Task: estimate the revTPSS result for orthorhombic SiS2 (remark: it relaxed far from the starting structure).
Answer: V/N 39.6 A^3/atom
As measured, it has a volume of 24.96 Å³/atom (diffraction).

Task: estimate the revPBE+D3 result for Heusler Co2TiSi.
Answer: lattice parameter a 5.650 Å
Experimentally, Co2TiSi (Fm-3m) has a = 5.744 Å (powder XRD).

Q: What does r²SCAN0 give for rock salt HfC?
A: The V/N is 12.5 A^3/atom.

Q: What does RPBE give for gamma'-MoC (P6_3/mmc)?
A: The shear modulus (isotropic average) is 134 GPa, the orientation-averaged Young's modulus is 353 GPa, the isotropic Poisson's ratio is 0.317, the C11 is 498 GPa, the C12 is 149 GPa and the C13 is 295 GPa.
Measurements on MoC (hexagonal) find a Poisson's ratio of 0.204.

Q: What does HSE give for chalcopyrite ZnSnAs2?
A: The T_Debye is 287 K.
When it is measured, the Debye temperature is 271 K (chalcopyrite).

Task: estimate the GGA-PBEsol result for orthorhombic MoPt (Pmma).
Answer: formation energy per atom -0.36 eV atom⁻¹

Q: What does B3LYP give for tetragonal LaOCl (P4/nmm)?
A: The formation energy per atom is -3.46 eV atom⁻¹.
When it is measured, the formation enthalpy is -243.9 kcal/mol (298 K).

Q: What does HSE give for orthorhombic HoAu3 (Pmmn)?
A: The V/N is 19.6 A^3/atom.
Experiment gives it a volume of 19.13 Å³/atom (diffraction).